Simulation summary

| Formula | Symmetry | Case | Theory | Remark | Enthalpy of formation [eV atom⁻¹] | measured |
|---|---|---|---|---|---|---|
| Ta0.222Nb0.778Ge2 | P6_222 | chemically disordered alloy | r2SCAN meta-GGA | - | -0.3 | - |
| HfNAt | Pmmn | - | r2SCAN+rVV10 | - | -1.5 | - |
| Zn0.875Mg0.125GeAs2 | I-42d | chemically disordered alloy | r2SCAN meta-GGA | - | -0.2 | - |
| Mg4Pt15Sb | P4/mmm | - | r2SCAN meta-GGA | - | -0.6 | - |
| Mg0.25Mn0.75Se | F-43m | chemically disordered alloy | r2SCAN+rVV10 | - | -1.0 | - |
| Zn0.25Fe0.75V2O4 | I4_1/a | chemically disordered alloy | r2SCAN+U | - | -2.3 | - |
| A-site-ordered perovskite YCu3Mn4O12 | - | - | r2SCAN meta-GGA | - | -1.9 | - |
| Sr1.1Ba1.9V2O8 | R-3m | random alloy | r2SCAN meta-GGA | - | -3.1 | - |
| Ca(V0.625Al0.375)2O4 | Pnma | chemically disordered alloy | r2SCAN+U | - | -3.0 | - |
| GdTi0.125Sc0.875O3 | Pnma | chemically disordered alloy | r2SCAN+U | - | -3.8 | - |
| Ti0.625V0.375O2 | Pbca | random alloy | r2SCAN meta-GGA | - | -3.0 | - |
| PbLa2I8 | C2/m | - | r2SCAN+rVV10 | - | -1.5 | - |
| IGZO | R3m | - | r2SCAN meta-GGA | - | -1.9 | - |
| W(S0.375Se0.625)2 | P6_3/mmc | chemically disordered alloy | r2SCAN+rVV10 | - | -0.7 | - |
| Ni2Si0.25Ge0.75O4 | Fd-3m | random alloy | r2SCAN+U | - | -1.7 | - |
| SrCaPdAl | R3m | - | r2SCAN+rVV10 | - | -0.5 | - |
| (Sc0.625Gd0.375)2O3 | Ia-3 | chemically disordered alloy | r2SCAN meta-GGA | - | -3.8 | - |
| Sc0.375Y0.625AlO3 | Pnma | chemically disordered alloy | r2SCAN meta-GGA | - | -3.6 | - |
| AgInTe1.25S0.75 | I-42d | random alloy | r2SCAN+rVV10 | - | -0.4 | - |
| chalcostibite copper antimony disulphide | Pnma | - | r2SCAN+rVV10 | - | -0.3 | formation enthalpy -119 kJ/mol, or -0.308 eV/atom (298 K, EMF) |
| Zn1.25Mg0.75PN3 | Cmc21 | random alloy | r2SCAN meta-GGA | - | -0.8 | - |
| AgGa(Te0.625S0.375)2 | I-42d | chemically disordered alloy | r2SCAN+rVV10 | - | -0.4 | - |
| CuIn0.233Rh0.767O2 | R-3m | chemically disordered alloy | r2SCAN meta-GGA | - | -0.9 | - |
| NiAs-type RhBi | - | - | r2SCAN meta-GGA | - | -0.2 | - |
| Bi2GeTe4 | R-3m | - | r2SCAN+rVV10 | - | -0.2 | formation enthalpy -149.8 kJ/mol (powder, 298 K, EMF of concentration cells) |
| Hg0.633Ge0.367Te | F-43m | chemically disordered alloy | r2SCAN+rVV10 | The cell didn't keep the structure that is given, since its atoms moved up to 1.7 Å from their sites and it was strained by 25%, so its values are those of a distorted form | 0.0 | - |
| YRhGa | Pnma | - | r2SCAN meta-GGA | - | -0.9 | - |
| BaScPt | P4/nmm | - | r2SCAN+rVV10 | - | -0.8 | - |
| niobium dioxychloride | Pnma | - | r2SCAN+rVV10 | - | -2.5 | - |
| Mg0.375Zn0.625SiP2 | I-42d | chemically disordered alloy | r2SCAN meta-GGA | - | -0.4 | - |
| V0.75Sn0.25O2 | Pmma | chemically disordered alloy | r2SCAN+U | The cell didn't keep the structure that is given, since the atoms of one kind of site moved 0.18 Å together, so its values are those of a distorted form | -2.3 | - |
| SnSi (Si content 3.3%) | Fd-3m | chemically disordered alloy | r2SCAN meta-GGA | - | 0.0 | - |